Simulation summary

## ScWN3 (#12)
MACE-MPA-0 (machine-learned potential) results
remark: doubtful: it relaxed to a cell whose proportions differ from the given one's by over 8%; without LO-TO splitting
top zone-centre optical mode: 864 cm-1

## Ba3NdZn4 (#123)
SevenNet-0 (machine-learned potential) results
remark: without LO-TO splitting
top zone-centre optical mode: 102 cm-1

## C10H4Cl2N4Te4 (P21/c)
PET-OMat-S+D3(BJ) (machine-learned potential) results
remark: doubtful: it relaxed to a cell whose proportions differ from the given one's by over 8%; without LO-TO splitting
top zone-centre optical mode: 3117 cm-1

## Pb2Zn3SeTe4 (#107)
MACE-MPA-0 (machine-learned potential) results
remark: without LO-TO splitting
top zone-centre optical mode: 211 cm-1

## C7H7NO3S (#2), under 2 GPa pressure
PET-MAD-S 1.6+D3(BJ) (machine-learned potential) results
remark: without LO-TO splitting
top zone-centre optical mode: 3244 cm-1

## Au2Cu3 (Fdd2)
PET-OMAD-S (machine-learned potential) results
remark: without LO-TO splitting
top zone-centre optical mode: 218 cm-1

## ZnSnO3 (#155)
PBEsol+D3(BJ) results
remark: without LO-TO splitting
top zone-centre optical mode: 643 cm-1

## Ga3SbAs2 (I-4m2)
PBEsol results
remark: without LO-TO splitting
top zone-centre optical mode: 248 cm-1

## Y3PdAg2 (P4/mmm)
PET-OMat-S (machine-learned potential) results
remark: without LO-TO splitting
top zone-centre optical mode: 146 cm-1

## WOs2Ni (#123)
PBEsol results
remark: without LO-TO splitting
top zone-centre optical mode: 218 cm-1

## CsBrF2 (#166)
SevenNet-l3i5 (machine-learned potential) results
remark: doubtful: it relaxed to a cell whose proportions differ from the given one's by over 8%; without LO-TO splitting
top zone-centre optical mode: 375 cm-1

## C10H22MnN4O16P4 (#2), under 2.5 GPa pressure
r²SCAN+rVV10 results
remark: without LO-TO splitting
top zone-centre optical mode: 3648 cm-1

## CsBaP (P4/nmm)
PBEsol results
remark: without LO-TO splitting
top zone-centre optical mode: 200 cm-1

## La4BiTe3 (Cmmm)
HSE06 results
remark: without LO-TO splitting
top zone-centre optical mode: 148 cm-1

## InSbTe2 (P4/mmm)
PBEsol results
remark: without LO-TO splitting
top zone-centre optical mode: 115 cm-1

## Cu2PbSeS2 (Cc)
PBEsol results
remark: without LO-TO splitting
top zone-centre optical mode: 300 cm-1

## C8H4N2Se2 (P21/c), at 1.5 GPa
MACE-MPA-0+D3(BJ) (machine-learned potential) results
remark: without LO-TO splitting
top zone-centre optical mode: 3152 cm-1

## Bi3Te2S2 (#12)
PET-MAD-S 1.6 (machine-learned potential) results
remark: doubtful: it relaxed to a cell whose proportions differ from the given one's by over 8%; without LO-TO splitting
top zone-centre optical mode: 239 cm-1

## ZrTiFe7 (Cm)
MACE-MPA-0 (machine-learned potential) results
remark: without LO-TO splitting
top zone-centre optical mode: 311 cm-1

## Co8RuIr (P3m1)
SevenNet-0 (machine-learned potential) results
remark: without LO-TO splitting
top zone-centre optical mode: 302 cm-1

## BaSi2 (P4332), -1.5% biaxial strain in the (001) plane
r²SCAN results
remark: without LO-TO splitting
top zone-centre optical mode: 366 cm-1
experiment: BaSi2 (orthorhombic, Pnma): highest zone-centre phonon 486 cm⁻¹ (film, Raman microscopy)

## Ti2Ta5 (#139)
PET-OMAD-S (machine-learned potential) results
remark: without LO-TO splitting
top zone-centre optical mode: 237 cm-1

## NiCu2Sn4 (C2/m)
PET-OMat-S (machine-learned potential) results
remark: without LO-TO splitting
top zone-centre optical mode: 219 cm-1

## CaGaAsO (#186)
r²SCAN+D4 results
remark: without LO-TO splitting
top zone-centre optical mode: 645 cm-1

## NaCaPbNbO6 (#216)
PBEsol results
remark: without LO-TO splitting
top zone-centre optical mode: 861 cm-1

## Pt3PdCo4 (#99)
LDA results
remark: without LO-TO splitting
top zone-centre optical mode: 283 cm-1

## NiIn2O4 (#74)
MACE-MPA-0 (machine-learned potential) results
remark: without LO-TO splitting
top zone-centre optical mode: 614 cm-1

## HfTi3S8 (C2/m)
MACE-MPA-0 (machine-learned potential) results
remark: doubtful: it relaxed to a cell whose proportions differ from the given one's by over 8%; without LO-TO splitting
top zone-centre optical mode: 373 cm-1

## Ag3LaAs2 (#164)
PBEsol results
remark: without LO-TO splitting
top zone-centre optical mode: 172 cm-1

## Sn2GeSi5 (Amm2)
PBEsol results
remark: without LO-TO splitting
top zone-centre optical mode: 443 cm-1

## SnTiVN4 (#36)
PBEsol results
remark: without LO-TO splitting
top zone-centre optical mode: 684 cm-1

## Nb2VReS8 (#44)
rVV10 results
remark: without LO-TO splitting
top zone-centre optical mode: 421 cm-1